Simulation summary

Q: What does r²SCAN give for BeInAlSe4 (beryllium indium aluminum selenide) in I-4, no. 82?
A: The a-axis lattice constant is 5.629 angstrom, the cell parameter along the c axis is 10.72 angstrom, the calculated density is 4.562 g/cm3, the average nearest-neighbour interatomic distance is 2.326 angstrom and the mean separation ⟨d⟩ between selenium and its 3 closest neighbors is 2.420 angstrom.

Task: estimate the r²SCAN result for H4PF in P-43m, no. 215.
Answer: a-axis lattice constant 3.742 angstrom, calculated density 1.711 g/cm3, average nearest-neighbour interatomic distance 1.488 angstrom and mean separation ⟨d⟩ between phosphorus and its 4 closest neighbors 1.422 angstrom

Task: estimate the r²SCAN result for BaPdGe2 (barium palladium germanide) in R-3m, no. 166.
Answer: a-axis lattice constant 4.308 angstrom, cell parameter along the c axis 17.85 angstrom, calculated density 6.757 g/cm3 and average nearest-neighbour interatomic distance 2.782 angstrom

Q: What does r²SCAN give for ordered CdSe0.5Te0.5 in I-42d, no. 122?
A: The a-axis lattice constant is 6.345 angstrom, the cell parameter along the c axis is 12.68 angstrom, the calculated density is 5.614 g/cm3 and the average nearest-neighbour interatomic distance is 2.709 angstrom.

Q: What does r²SCAN give for NbRhCu4 intermetallic in F-43m, no. 216?
A: The a-axis lattice constant is 6.722 angstrom, the calculated density is 9.839 g/cm3 and the average nearest-neighbour interatomic distance is 2.508 angstrom.

Task: estimate the HSE result for wolframite nickel tungstate (+2% biaxial strain in the (001) plane) (remark: not the ground state).
Answer: a-axis lattice constant 4.707 angstrom, unit-cell edge length b 5.785 angstrom, cell parameter along the c axis 4.834 angstrom, calculated density 7.733 g/cm3, average nearest-neighbour interatomic distance 1.868 angstrom and distance from tungsten to the closest atom in its first coordination shell 1.793 angstrom
Experiment gives NiWO4 (P2/c) a = 4.599, b = 5.661, c = 4.907 Å (powder, on the paper's own axes).

Q: What does r2SCAN+rVV10 give for tin monoxide in Pca21, no. 29 (at 6 GPa)?
A: The a-axis lattice constant is 5.243 angstrom, the unit-cell edge length b is 5.471 angstrom, the cell parameter along the c axis is 4.320 angstrom, the calculated density is 7.221 g/cm3, the average nearest-neighbour interatomic distance is 2.118 angstrom and the distance from tin to the closest atom in its first coordination shell is 2.118 angstrom.
In experiments on SnO (P4/nmm) at ambient pressure, the density is 6.45 g/cm³ (given as specific gravity).

Task: estimate the r²SCAN result for NaAgSe (sodium silver selenide) in F-43m, no. 216.
Answer: a-axis lattice constant 6.498 angstrom, calculated density 5.079 g/cm3 and average nearest-neighbour interatomic distance 2.814 angstrom